Formula  Space group  System  Functional  Remark  Result  observed
AgIn  P-6m2  -  DFT (r2SCAN)  -  ρ_0λ within the basal plane 11.33 10⁻¹⁶ Ω m²; (ρλ)_c 11.86 10⁻¹⁶ Ω m²  -
LiAlGe  I41md  -  DFT-PBEsol  -  (ρλ)_c 25.49 10⁻¹⁶ Ω m²  -
hexagonal La2O2S  -  +0.8% biaxial strain in the (0001) plane  DFT (r2SCAN)  -  volume 20.0 Å³/atom  unstrained La2O2S (P-3m1): volume 19.70 Å³/atom (diffraction)
tetragonal LiBO2  -  +1.5% biaxial strain in the (001) plane  PET-OMAD-S (machine-learned potential)  -  E(ε) − E(0) 2.331 meV atom⁻¹; mean in-plane stress (negative in compression) 3.420 GPa  -
hexagonal VB2  -  -  DFT (LDA)  -  N(E) within ~0.2 eV of E_F 0.385 states/eV per atom; mean carrier speed at the Fermi energy 5.065 10⁵ m/s; Drude ħω_p (rms average over x, y and z) 6.217 eV; free-carrier plasma energy in the ab plane 5.925 eV; ħω_p,c 6.764 eV; directionally averaged resistivity–mean free path product 6.991 10⁻¹⁶ Ω m²  -
Ag3Rh  P-6m2  -  DFT (LDA)  doubtful  near-E_F spin polarization -22.17 %; max. atomic spin moment m_s 0.329 Bohr magnetons  -
AlB3N4  P-4m2  -2.25% biaxial strain in the (100) plane, other dimensions held  DFT-PBEsol  -  average nearest-neighbor distance 1.594 Å; shortest center-to-vertex distance in the Al coordination polyhedron 1.789 Å; maximum first-shell bond length around aluminum 1.799 Å  -
half-Heusler ScNiSb  -  +2.4% uniaxial strain along [001], other dimensions held  PET-OMat-S+D3(BJ) (machine-learned potential)  -  E(ε) − E(0) 7.086 meV atom⁻¹; σ_uniaxial (tensile > 0) 4.985 GPa  -